First-principles data

compound; space group; system; functional; remark; magnetic moment [μB per atom]; experiment
VOS; No. 31; keeping the TaOS lattice; DFT (PBEsol); -; 0.33; -
CoFe; No. 187; shear strain of +6.75% between the [0001] and [11-20] directions; DFT (PBEsol); not the ground state; 2.05; unstrained CoFe (phase not stated): saturation moment per atom 2.4 μB (293 K)
Sr2GaMnO5F; No. 47; shear strain of +3% between the [100] and [001] directions; DFT (PBEsol); not the ground state; 0.30; -
Fe3Ag; No. 221; -; WC; -; 1.87; -
Co3Sn2S2; No. 166; -; PBE+rVV10L+U; -; 0.43; saturation moment per atom 0.1412 μB (single crystal, 50 K, saturation magnetisation from M-H loop)
Ti2NbVO8; No. 35; at a pressure of 6 GPa; DFT (PBEsol); -; 0.16; -
TiS; No. 216; -; r2SCAN meta-GGA; -; 0.76; -
Mn2NiZn; No. 123; +1% strain applied along the [100] axis; DFT (PBE); -; 1.90; -
TiV3O8; No. 8; -; DFT-LDA; -; 0.25; -
MnCoNiGe; No. 216; -; DFT (PBE); -; 1.21; MnCoNiGe (alloy, Fm-3m): saturation moment per atom 1.025 μB (5 K, magnetisation isotherm to 50 kOe)
HfVCSi; No. 160; at a pressure of 5 GPa; LAK; -; 0.19; -
TeCr3O8; No. 6; -; HSE06 hybrid DFT; -; 0.50; -